DFT results

crystal; symmetry; case; theory; remark; result; observed
rhombohedral ordered In₀.₅Ga₀.₅Te; R3m; -; PBE+D3(BJ); -; lowest optical phonon at the zone centre (negative if imaginary) 38.24 cm⁻¹; -
RuCo2Cu; Cm; +3% biaxial strain in the (100) plane, other dimensions held; SevenNet-0 (machine-learned potential); -; "energy relative to the unstrained cell 26.32 meV/atom; mean in-plane stress, positive in tension 10.84 GPa"; -
trigonal Mg₃SSeTe; P3m1; -; DFT-PBE; -; static dielectric constant 7.6; -
monoclinic PbCdSn₂S₄ (lead cadmium tin sulfide); C2/m; (100) biaxial strain, ε = -0.75%; DFT (LDA); doubtful: the gap is so narrow that the bands may be inverted; hole mass (harmonic mean over directions) 0.273 m_e; -
alpha-cadmium sulfate; Pmn2₁; (001) biaxial strain, ε = +3%; DFT-r2SCAN; -; "energy relative to the unstrained cell 9.310 meV/atom; mean in-plane stress, positive in tension 3.968 GPa"; -
Ti4GeSi7; C2; +3% uniaxial strain along [001]; PET-OMat-S (machine-learned potential); -; "energy relative to the unstrained cell 10.09 meV/atom; uniaxial stress, positive in tension 7.233 GPa"; -
trigonal ordered Si₀.₅Ge₀.₅; P3m1; (10-10) biaxial strain, ε = -1%; DFT-r2SCAN; -; volume 21.1 Å³ per atom; -
CuAl2-type Ta₂Ni; -; -; SevenNet-0 (machine-learned potential); -; volume 15.8 Å³ per atom; volume 15.55 Å³/atom (diffraction)